Formula & Symmetry & System & Theory & Calculated smallest direct gap [eV] & measured \\
\hline
antifluorite Rb2S & Fm-3m & +2.4% biaxial strain in the (110) plane, other dimensions held & HSE06 hybrid DFT & 3.252 & - \\
tetragonal SiS2 & - & -4.5% biaxial strain in the (001) plane, other dimensions held & DFT (PBE) & 2.948 & - \\
ordered Ga0.75Al0.25N & P3m1 & - & r2SCANh & 3.545 & Ga0.75Al0.25N (alloy, P63mc): band gap 3.95 eV (film, 106 nm, 300 K, spectroscopic ellipsometry) \\
rutile SnO2 & - & -3% biaxial strain in the (001) plane, other dimensions held & PBE0 & 4.180 & unstrained SnO2 (P42/mnm): band gap 3.6 eV (300 K, optical) \\
antifluorite K2Te & - & at 4.5 GPa & GW (G₀W₀@PBE) & 4.403 & - \\
KLaO2 & R-3m & - & DFT (PBEsol) & 3.749 & - \\
C & Fd-3m & at 9 GPa & DFT (PBE) & 5.637 & C (diamond, Fd-3m) at ambient pressure: smallest direct gap 7.02 eV (single crystal, 295 K, reflectance) \\
layered perovskite K2MgF4 & - & - & HSE06@PBE & 9.083 & - \\
wurtzite MgSe & - & -1% biaxial strain in the (0001) plane & DFT (PBE) & 2.770 & unstrained MgSe (zinc blende, F-43m): band gap 4.05 eV (300 K) \\
LiI & P6_3/mmc & - & GW (G₀W₀@PBE) & 6.036 & LiI (NaCl structure, Fm-3m): band gap 6.1 eV \\
Föppl-structure LiO & - & at 4.5 GPa & GW (G₀W₀@PBE) & 5.434 & LiO (P63/mmc) at ambient pressure: optical gap 3.0 eV (powder, 295 K, UV/Vis diffuse reflectance) \\
half-Heusler HfNiSn & F-43m & - & PBEsol0 & 2.128 & - \\